Calculated properties

formula & space group & system & lab value & functional & average volume per atom [Å³/atom] \\
\hline
Cd4Zn3S6Se & R3m & +0.5% biaxial strain in the (0001) plane & - & DFT-r2SCAN & 23 \\
MoTiS$_4$ & R3m, rhombohedral & -2.4% strain applied along the [1-100] axis & - & HSE06+D3(BJ) & 17 \\
fluorite-type cobalt disilicide & Fm-3m, cubic & (001) biaxial strain, ε = +1% & unstrained CoSi2 (Fm-3m): volume 12.87 Å³/atom (diffraction) & GFN1-xTB (tight binding) & 14 \\
GaBP$_2$ & P3m1, trigonal & (0001) biaxial strain, ε = -1.5% & - & DFT (LDA) & 15 \\
ordered Hf$_{0.5}$Zr$_{1.5}$Au & P4mm, tetragonal & - & - & DFT-PBEsol & 20 \\
AgAuY$_2$ & Amm2, orthorhombic & - & - & SOGGA & 23 \\
CuV$_2$C & R3m, rhombohedral & - & - & r2SCAN+SOC & 11 \\
GeSi3 & R-3 & +1% biaxial strain in the (0001) plane & - & MS-B86bl & 19 \\